{"compound": "titanium vanadium carbide Ti2VC", "space_group": "P63/mmc", "method": "WC", "density of states within about 0.2 eV of the Fermi level [states/eV per atom]": 1.097}
{"compound": "Ti2Rh", "space_group": "I4/mmm", "method": "MS-B86bl", "density of states within about 0.2 eV of the Fermi level [states/eV per atom]": 0.435, "mean Fermi velocity [10⁵ m/s]": 4.250}
{"compound": "SrPt3Al2 intermetallic", "space_group": "P6/mmm", "system": "cell parameters taken from LaPt3Al2", "method": "optB88-vdW", "density of states within about 0.2 eV of the Fermi level [states/eV per atom]": 0.275}
{"compound": "barium lanthanum oxide Ba3LaO4", "space_group": "I4/mmm", "method": "PBEsol", "density of states within about 0.2 eV of the Fermi level [states/eV per atom]": 0.231, "shear modulus (Hill average) [GPa]": 40.70, "Young's modulus (Hill average) [GPa]": 105.9, "elastic constant C11 [GPa]": 155.0, "elastic constant C12 [GPa]": 58.24, "elastic constant C13 [GPa]": 56.46}
{"compound": "Pt2S3Te", "space_group": "P3m1", "system": "+3% biaxial strain in the (0001) plane", "method": "HSE06+D3(BJ)", "density of states within about 0.2 eV of the Fermi level [states/eV per atom]": 0.142, "energy relative to the unstrained cell [meV/atom]": 23.19, "mean in-plane stress, positive in tension [GPa]": 6.742}
{"compound": "Sn2Cd2SSe2Te", "space_group": "Pmm2", "system": "cell parameters taken from Sn2Pb2SSe2Te", "method": "LDA", "density of states within about 0.2 eV of the Fermi level [states/eV per atom]": 0.222}
{"compound": "vanadium copper sulfide V2CuS4", "space_group": "Imm2", "method": "PBEsol", "density of states within about 0.2 eV of the Fermi level [states/eV per atom]": 0.652}
{"compound": "PbGe3Si", "space_group": "Imm2", "system": "+3% uniaxial strain along [010]", "method": "r2SCAN", "density of states within about 0.2 eV of the Fermi level [states/eV per atom]": 0.072, "energy relative to the unstrained cell [meV/atom]": 5.990, "uniaxial stress, positive in tension [GPa]": 2.505}
{"compound": "Ta2AgAl5 intermetallic", "space_group": "P4/mmm", "method": "WC", "density of states within about 0.2 eV of the Fermi level [states/eV per atom]": 0.580}
{"compound": "ZrTi3Si4", "space_group": "Pm", "method": "LDA", "density of states within about 0.2 eV of the Fermi level [states/eV per atom]": 0.319}
{"compound": "Ta5Pd2", "space_group": "I4/mmm", "system": "+1.6% biaxial strain in the (001) plane", "method": "LDA", "density of states within about 0.2 eV of the Fermi level [states/eV per atom]": 0.865}
{"compound": "TiIrCuAl6", "space_group": "P4mm", "method": "PBEsol", "density of states within about 0.2 eV of the Fermi level [states/eV per atom]": 0.402, "shear modulus (Hill average) [GPa]": 54.24, "Young's modulus (Hill average) [GPa]": 138.9, "elastic constant C11 [GPa]": 213.4, "elastic constant C12 [GPa]": 18.36, "elastic constant C13 [GPa]": 76.62}
{"compound": "CaMg2Cu4 intermetallic", "space_group": "I4/mmm", "method": "r²SCAN-L", "density of states within about 0.2 eV of the Fermi level [states/eV per atom]": 0.345}
{"compound": "Nb2VAu2 intermetallic", "space_group": "I4/mmm", "method": "optB88-vdW", "density of states within about 0.2 eV of the Fermi level [states/eV per atom]": 0.779}
{"compound": "barium platinum arsenide BaPt2As", "space_group": "I-42d", "system": "[110] axis strained by -3%, remaining dimensions unchanged", "method": "HISS", "density of states within about 0.2 eV of the Fermi level [states/eV per atom]": 0.170, "uniaxial stress, positive in tension [GPa]": -2.654}
{"compound": "MgCuAl intermetallic", "space_group": "Imma", "system": "under 15 GPa pressure", "method": "HSE06", "density of states within about 0.2 eV of the Fermi level [states/eV per atom]": 0.179}
{"compound": "SnV4B2Se", "space_group": "P-6m2", "system": "cell parameters taken from V4SnC2Se", "method": "HSE06", "density of states within about 0.2 eV of the Fermi level [states/eV per atom]": 0.403}
{"compound": "strontium rhodium oxide SrRhO3", "space_group": "Imma", "method": "LDA", "density of states within about 0.2 eV of the Fermi level [states/eV per atom]": 0.877, "spin polarisation near the Fermi level [%]": -12.90, "largest spin moment on one atom [μB]": 0.295}
{"compound": "In2La6NO", "space_group": "Fm-3m", "system": "cell parameters taken from La6Al2NO", "method": "r²SCAN-L", "remark": "doubtful", "density of states within about 0.2 eV of the Fermi level [states/eV per atom]": 0.499}
{"compound": "CuNaFrPo2", "space_group": "I-4m2", "method": "rev-vdW-DF2", "density of states within about 0.2 eV of the Fermi level [states/eV per atom]": 0.690}
{"compound": "hafnium iron nickel silicide HfFeNiSi2", "space_group": "I-4m2", "method": "HSE06", "density of states within about 0.2 eV of the Fermi level [states/eV per atom]": 0.298}
{"compound": "ReHfSe2Te2", "space_group": "P-6m2", "method": "r²SCAN+rVV10", "density of states within about 0.2 eV of the Fermi level [states/eV per atom]": 0.452}
{"compound": "ZrHfS2Te2", "space_group": "P-3m1", "system": "+1% equibiaxial strain in (0001)", "method": "r²SCAN+rVV10", "density of states within about 0.2 eV of the Fermi level [states/eV per atom]": 0.269, "energy relative to the unstrained cell [meV/atom]": 2.155, "mean in-plane stress, positive in tension [GPa]": 1.157}
{"compound": "strontium manganese germanide SrMnGe", "space_group": "P4/nmm", "system": "+1% uniaxial strain parallel to [001]", "method": "WC", "density of states within about 0.2 eV of the Fermi level [states/eV per atom]": 0.672, "spin polarisation near the Fermi level [%]": -28.64, "largest spin moment on one atom [μB]": 2.215, "experimental value": "unstrained SrMnGe (P4/nmm): ordered moment 3.29 μB (for Mn, at a low temperature, by neutron diffraction)"}
{"compound": "GaInAsSb", "space_group": "P21/m", "method": "r2SCAN", "density of states within about 0.2 eV of the Fermi level [states/eV per atom]": 0.377}
{"compound": "cadmium rhodium fluoride CdRhF6", "space_group": "R-3", "method": "LDA", "density of states within about 0.2 eV of the Fermi level [states/eV per atom]": 0.852, "spin polarisation near the Fermi level [%]": -92.68, "largest spin moment on one atom [μB]": 0.654}
{"compound": "Sr2ScRuO6", "space_group": "Fm-3m", "method": "WC", "remark": "not the ground state", "density of states within about 0.2 eV of the Fermi level [states/eV per atom]": 0.329, "spin polarisation near the Fermi level [%]": 25.51, "largest spin moment on one atom [μB]": 1.464, "experimental value": "Sr2ScRuO6 (P21/c): ordered moment 1.97 μB (for Ru, 3 K, neutron powder diffraction)"}
{"compound": "Nb3Co2In3 intermetallic", "space_group": "P-62m", "method": "LDA", "density of states within about 0.2 eV of the Fermi level [states/eV per atom]": 0.832, "spin polarisation near the Fermi level [%]": -4.03, "largest spin moment on one atom [μB]": 0.187}
{"compound": "HfZr2RuN4", "space_group": "P-6m2", "method": "r2SCAN", "density of states within about 0.2 eV of the Fermi level [states/eV per atom]": 0.463}
{"compound": "Pt5Zn3 intermetallic", "space_group": "R-3m", "method": "PBEsol", "density of states within about 0.2 eV of the Fermi level [states/eV per atom]": 0.421, "shear modulus (Hill average) [GPa]": 85.96, "Young's modulus (Hill average) [GPa]": 228.8, "elastic constant C11 [GPa]": 360.6, "elastic constant C12 [GPa]": 160.4, "elastic constant C13 [GPa]": 154.4}
{"compound": "NbAu4 intermetallic", "space_group": "I4/m", "system": "-0.8% uniaxial strain parallel to [001]", "method": "vdW-DF-cx", "density of states within about 0.2 eV of the Fermi level [states/eV per atom]": 0.985, "energy relative to the unstrained cell [meV/atom]": 0.521, "uniaxial stress, positive in tension [GPa]": -0.522}
{"compound": "CaMgAgAuZn", "space_group": "C2221", "method": "HSE06", "density of states within about 0.2 eV of the Fermi level [states/eV per atom]": 0.405}